| compound | symmetry | case | theory | result | expt. |
|---|---|---|---|---|---|
| Ca2Mg2Ag3Au5In4 | Cm | - | r²SCAN | calculated band gap 0.00 eV | - |
| Ba2LuO6Ta | Fm-3m | - | r²SCAN | unit-cell parameter a 8.385 Å | a = 8.376 Å (diffraction) |
| BNi2 | I4/mcm | Sb substituting for Ni, 1-in-16 replacement | HSE | average DOS within approximately ±0.4 eV of the Fermi level 0.278 states/eV per atom | - |
| stannite-type Cu2GeSe4Zn | - | Pd substituting for Cu, 1-in-8 replacement | MACE-MPA-0+D3(BJ) (machine-learned potential) | substitution energy 0.49 eV | - |
| HfZr7O4 | Cm | - | GGA-PBEsol | average DOS within approximately ±0.4 eV of the Fermi level 0.488 states/eV per atom; G_VRH 103.1 GPa; VRH Young's modulus 257.4 GPa; highest Γ-point phonon frequency of the simulation cell 444.3 cm⁻¹; energy of mixing ΔE_mix (reference states: Zr2O and Hf2O, both in space group Pnnm) 0.467 meV per atom; polycrystalline Poisson's ratio ν (Hill average) 0.248 | - |
| S3Sc2 | Fddd | - | r2SCAN+rVV10 | volume per atom 21.0 Å³/atom | - |
| Ta8Nb3 | C2/m | (001) surface, 10.9 Å film | HSE | average DOS within approximately ±0.2 eV of the Fermi level 0.962 states/eV per atom | - |
| H2Hf2Pd(101) surface | I4/mmm | 6.1 Å thick layer | GGA-PBEsol | surface energy 2.08 J/m2 | - |